First-principles data

Q: What does DFT-PBE give for Au2InSm (Fm-3m)?
A: The ΔE_f is -0.71 eV/atom.

Task: estimate the DFT (r2SCAN) result for BGe2Ir3Mn3 (P-62m).
Answer: ΔE_f -0.42 eV/atom

Q: What does r2SCAN+rVV10 give for Br5OTiTl3 (P1)?
A: The ΔE_f is -1.37 eV/atom.

Task: estimate the r2SCAN+rVV10 result for Bi3BrO4 (P2/c).
Answer: ΔE_f -1.34 eV/atom

Q: What does r2SCAN+rVV10 give for KCu2ClF5 (Cc)?
A: The ΔE_f is -1.92 eV/atom.

Q: What does DFT (r2SCAN) give for Al7CrNiV (I4/mmm)?
A: The ΔE_f is -0.33 eV/atom.

Q: What does r2SCAN+rVV10 give for K2Se5SrY2 (P2/m)?
A: The ΔE_f is -2.08 eV/atom.

Task: estimate the DFT (r2SCAN) result for NaBaCu (P-3m1).
Answer: ΔE_f 0.00 eV/atom

Task: estimate the PBE0 result for AlCs2F6Li (Fm-3m).
Answer: ΔE_f -3.24 eV/atom

Q: What does DFT (r2SCAN) give for As2Ca3 (P-3m1)?
A: The ΔE_f is -1.36 eV/atom.

Task: estimate the r2SCANh result for trechmannite AgAsS2.
Answer: ΔE_f -0.19 eV/atom

Task: estimate the r2SCAN+rVV10 result for CaBi2Te4 (Pnma).
Answer: ΔE_f -0.66 eV/atom

Task: estimate the DFT-PBE result for MgCu2-type Al2Sr (Fd-3m) (spin-restricted).
Answer: ΔE_f -0.26 eV/atom

Q: What does DFT-PBE give for Au4Li (I4/m)?
A: The ΔE_f is -0.28 eV/atom.

Q: What does r2SCAN+rVV10 give for B2BaO4 (P2_1/c)?
A: The ΔE_f is -2.94 eV/atom.

Task: estimate the DFT (r2SCAN) result for La2Mg3N4 (P-3m1).
Answer: ΔE_f -1.00 eV/atom

Task: estimate the DFT (r2SCAN) result for AsCa2CdP (Cmc2_1).
Answer: ΔE_f -1.11 eV/atom

Q: What does DFT (r2SCAN) give for CuNaP (P6_3/mmc) (spin-restricted)?
A: The ΔE_f is -0.32 eV/atom.

Q: What does r2SCAN+rVV10 give for Cs2O3Pb (Cmcm)?
A: The ΔE_f is -1.42 eV/atom.

Task: estimate the DFT-PBE result for PdSnSr (Pnma).
Answer: ΔE_f -0.75 eV/atom

Q: What does DFT (r2SCAN) give for LiMo3Se3 (P6_3/m)?
A: The ΔE_f is -0.70 eV/atom.

Q: What does r2SCAN+U give for F6KLi2Mn (P2/m)?
A: The ΔE_f is -2.95 eV/atom.

Task: estimate the DFT (r2SCAN) result for MnIrP (F-43m).
Answer: ΔE_f -0.44 eV/atom

Task: estimate the DFT (r2SCAN) result for BaB4O7 (C2).
Answer: ΔE_f -2.80 eV/atom

Task: estimate the HSE06+D3 result for ClMoS (F-43m).
Answer: ΔE_f -1.03 eV/atom

Task: estimate the r2SCANh result for CsLaF4 (P4/mmm).
Answer: ΔE_f -4.01 eV/atom

Q: What does DFT-PBE give for BaF5Lu (C2/c)?
A: The ΔE_f is -3.98 eV/atom.

Task: estimate the DFT (r2SCAN) result for LiVF3 (R32).
Answer: ΔE_f -3.06 eV/atom

Q: What does r2SCAN+rVV10 give for Tl2O (P63mc)?
A: The ΔE_f is -0.68 eV/atom.
As measured, Tl2O (R-3m) has a formation enthalpy of -178.7 kJ/mol (298 K).

Q: What does DFT (r2SCAN) give for Rh4Si7Y4 (Cmme)?
A: The ΔE_f is -1.04 eV/atom.

Q: What does r2SCAN+rVV10 give for Br3NbTe (P2/c)?
A: The ΔE_f is -0.91 eV/atom.

Q: What does optB86b-vdW give for cristobalite-type NOP (I2_12_12_1)?
A: The ΔE_f is -1.19 eV/atom.
In experiments on NOP (alloy, I-42d), the formation enthalpy is -371.7 kJ/mol (298 K, high-temperature solution calorimetry in sodium molybdate melt).